DFT-LDA gives CoNi3Si8 (R-3m) a V/N of 13 Å3/atom. Experimentally, SnO2 (P42/mnm) has a volume of 11.92 Å³/atom (diffraction). PET-OMAD-S (machine-learned potential) gives anatase-type SnO2 a V/N of 14 Å3/atom.